DFT results

magnesium zinc oxide Mg3ZnO4 (space group #215), Cu_Zn, 1 in 4 by PBEsol → M_tot per cell 1 Bohr magnetons, largest atomic spin magnetic moment 0.593 Bohr magnetons
barium lutetium oxide Ba2Lu2O5 (space group #123), Cl_O (6-fold site), 1 in 20 by TM (remark: doubtful) → calculated widest DOS gap near the Fermi level E_F 1.246 eV
InGaAs2 (space group R-3m), Tl substituting for Ga, 1 in 7 by r2SCAN → average DOS within approximately ±0.4 eV of the Fermi level 0.481 states/eV per atom
BBaBiS4 (space group #2), In_B, 1 in 6 by HSE06 → calculated widest DOS gap near the Fermi level E_F 2.520 eV, calculated energy gap between occupied and unoccupied states 2.520 eV; vs measured: undoped BBaBiS4 (C2/m): band gap 2.34 eV (experimental value quoted from Geng et al.)
titanium niobium germanide Ti3NbGe8 (space group #21), vanadium substitutional on niobium, 1 in 4 by PBEsol → energy of substitution 0.61 eV
cadmium zinc selenide Cd4ZnSe5 (space group #160), (11-20)-oriented surface, 8.5 Å film by LDA (remark: doubtful: it includes the strain energy of another functional's geometry) → surface energy per unit area 0.40 J m⁻²
SbS2 (space group C2/m), Sn substituting for Sb (site 2 of 2), 1 in 12 by r2SCAN+D3(BJ)-ATM → energy of substitution 0.25 eV
Ga3NP2(100) (space group #119), 7.3 Å film by PET-OMat-S (machine-learned potential) → surface energy per unit area 0.71 J m⁻²
AgInSe2 (space group Pna21) by r2SCAN → calculated E_g (direct) 0.516 eV; vs measured: AgInSe2 (chalcopyrite, I-42d): band gap 1.23 eV (200 K, optical absorption)
yttrium palladium germanide YPd2Ge2 (space group #139), (100)-oriented surface, 8.4 Å film by r2SCAN+SOC → surface energy per unit area 1.40 J m⁻²
AgCuFe2O4 (space group P-6m2), Au substituting for Ag, 1 in 4 by BEEF-vdW (remark: doubtful: it includes the strain energy of another functional's geometry) → energy of substitution 0.09 eV
C2S2YZr3(11-20) (space group #156), 6.9 Å film by PBEsol → workfunction 3.22 eV
mercury oxide HgO (space group #15), V_Hg^0, 36-atom cell by rVV10 → calculated energy gap between occupied and unoccupied states 0.439 eV
RhSbSe4 (space group #12), 2D form, 3 layers by HSE06+D3 → average nearest-neighbor distance 2.504 angstrom, thickness t measured between outermost atomic centres 14.94 angstrom, average spacing between adjacent layers 5.978 angstrom
tin telluride SnTe3 (space group #123), (110)-oriented surface, 12.6 Å film by LDA (remark: doubtful) → workfunction 4.72 eV
rubidium sodium ruthenium fluoride Rb2NaRuF6 (space group #225) by r2SCAN+D3(BJ) → net magnetic moment μ 0.10 μ_B/atom